Calculated properties

In experiments on Fe (Im-3m), the ordered moment is 2.2 μB (for Fe, by neutron scattering). We ran AM05 on bcc Fe (Im-3m) and found that its density of states within about 0.2 eV of the Fermi level is 0.933 states/eV per atom, its mean Fermi velocity is 4.123 10⁵ m/s, its spin polarisation near the Fermi level is 46.30 % and its largest spin moment on one atom is 2.123 μB.
When epsilon-NTa (P-62m) is calculated with r²SCAN+SOC, the density of states within about 0.2 eV of the Fermi level is 0.087 states/eV per atom.
We ran SCAN on an orthorhombic MoSi4W(010) slab (Cmmm) (11.7 Å film) and found that its density of states within about 0.2 eV of the Fermi level is 0.265 states/eV per atom.
When a two-dimensional crystal of α-AgF2 (Pbca) (2 layers) is calculated with DFT (LDA) (remark: doubtful), the density of states within about 0.2 eV of the Fermi level is 0.597 states/eV per atom.
We ran DFT-PBE on a cubic PdSe2(001) slab (9.4 Å film) and found that its density of states within about 0.2 eV of the Fermi level is 0.417 states/eV per atom.
We ran DFT (r2SCAN) on an orthorhombic PdSi2Ti(010) slab (Pmc21) (14.3 Å film) and found that its density of states within about 0.2 eV of the Fermi level is 0.530 states/eV per atom.
We ran PBE+D3(BJ) on a FeB-type LaSi(001) slab (11.9 Å film) and found that its density of states within about 0.2 eV of the Fermi level is 0.919 states/eV per atom.
When a trigonal CGeSiSn(11-20) slab (P3m1) (5.6 Å film) is calculated with RPBE, the density of states within about 0.2 eV of the Fermi level is 0.288 states/eV per atom.
We ran DFT-PBEsol on rutile O2Ru and found that its density of states within about 0.2 eV of the Fermi level is 0.568 states/eV per atom.
When a cubic EuS(001) slab (Fm-3m) (8.6 Å film) is calculated with DFT-PBE (remark: doubtful), the density of states within about 0.2 eV of the Fermi level is 0.681 states/eV per atom and the spin polarisation near the Fermi level is 87.34 %.
We ran DFT-PBE on a rock salt NiO(001) slab (6.1 Å film) (remark: not the ground state) and found that its density of states within about 0.2 eV of the Fermi level is 0.805 states/eV per atom, its spin polarisation near the Fermi level is -34.97 % and its largest spin moment on one atom is 1.142 μB.
When a layered perovskite O4Sr2V(001) slab (18.8 Å film) is calculated with DFT-PBEsol, the density of states within about 0.2 eV of the Fermi level is 0.349 states/eV per atom, the spin polarisation near the Fermi level is 83.43 % and the largest spin moment on one atom is 0.573 μB.
We ran DFT-PBEsol on a tetragonal CoCu2(001) slab (I4/mmm) (22.0 Å film) and found that its density of states within about 0.2 eV of the Fermi level is 0.853 states/eV per atom, its spin polarisation near the Fermi level is -61.53 % and its largest spin moment on one atom is 1.603 μB.
When an alpha-Zr(11-20) slab (P63/mmc) (9.7 Å film) is calculated with DFT-PBE, the density of states within about 0.2 eV of the Fermi level is 1.107 states/eV per atom.
When a hexagonal Mn3Sn(0001) slab (P63/mmc) (4.3 Å film) is calculated with DFT-PBE, the density of states within about 0.2 eV of the Fermi level is 1.098 states/eV per atom, the spin polarisation near the Fermi level is -55.61 % and the largest spin moment on one atom is 3.246 μB.
We ran DFT (LDA) on the (001) surface of GdN (Fm-3m) (7.3 Å film) and found that its density of states within about 0.2 eV of the Fermi level is 0.031 states/eV per atom, its spin polarisation near the Fermi level is 36.37 % and its largest spin moment on one atom is 6.802 μB.
When a monoclinic Al5Co2(100) slab (C2/m) (11.1 Å film) is calculated with DFT (LDA), the density of states within about 0.2 eV of the Fermi level is 0.546 states/eV per atom.
We ran vdW-DF-C09 on the (100) surface of Ti2Cu (I4/mmm) (5.8 Å film) and found that its density of states within about 0.2 eV of the Fermi level is 1.380 states/eV per atom.
When monoclinic Al2NiZnZr2 (C2/m) is calculated with DFT-PBEsol, the density of states within about 0.2 eV of the Fermi level is 0.735 states/eV per atom.
We ran PBE+D3(BJ) on Sn2SiGe3 (Cm) (remark: doubtful) and found that its density of states within about 0.2 eV of the Fermi level is 0.020 states/eV per atom.
We ran DFT (r2SCAN) on a two-dimensional crystal of orthorhombic CuTe (4 layers) and found that its density of states within about 0.2 eV of the Fermi level is 0.365 states/eV per atom.
When a rhombohedral AgAl(11-20) slab (R-3m) (10.2 Å film) is calculated with WC, the density of states within about 0.2 eV of the Fermi level is 0.403 states/eV per atom.
When a tetragonal Co2MnPd(110) slab (P4mm) (7.8 Å film) is calculated with DFT-PBE, the density of states within about 0.2 eV of the Fermi level is 0.885 states/eV per atom, the spin polarisation near the Fermi level is -52.54 % and the largest spin moment on one atom is 3.957 μB.
We ran DFT (r2SCAN) on a trigonal MoN2Ta(11-20) slab (P3m1) (9.2 Å film) and found that its density of states within about 0.2 eV of the Fermi level is 0.338 states/eV per atom.
When a tetragonal O4TaTi(110) slab (I41md) (7.1 Å film) is calculated with PW91 (remark: doubtful), the density of states within about 0.2 eV of the Fermi level is 0.241 states/eV per atom.
We ran DFT-PBEsol on a tetragonal As2BaCr2(101) slab (I4/mmm) (11.5 Å film) (remark: not the ground state) and found that its density of states within about 0.2 eV of the Fermi level is 0.720 states/eV per atom, its spin polarisation near the Fermi level is -13.12 % and its largest spin moment on one atom is 2.952 μB.
We ran optB88-vdW on a (001) thin film of AlAs (about 8 Å thick, with Ga for the outermost Al) and found that its density of states within about 0.2 eV of the Fermi level is 0.459 states/eV per atom.
We ran optB88-vdW on LaRu3SiSb (P-6m2) and found that its density of states within about 0.2 eV of the Fermi level is 0.805 states/eV per atom.
We ran DFT-PBEsol on a rock salt NTi(001) slab (12.7 Å film) and found that its density of states within about 0.2 eV of the Fermi level is 0.363 states/eV per atom.
We ran WC on SnGe5 (Imm2) (remark: doubtful) and found that its density of states within about 0.2 eV of the Fermi level is 0.025 states/eV per atom.
We ran DFT (LDA) on the (10-10) surface of YGaPb (P-62m) (19.9 Å film) and found that its density of states within about 0.2 eV of the Fermi level is 0.585 states/eV per atom.
We ran DFT (LDA) on a two-dimensional crystal of tetragonal CuO2Sn (P4mm) (3 layers) (remark: doubtful) and found that its density of states within about 0.2 eV of the Fermi level is 0.376 states/eV per atom.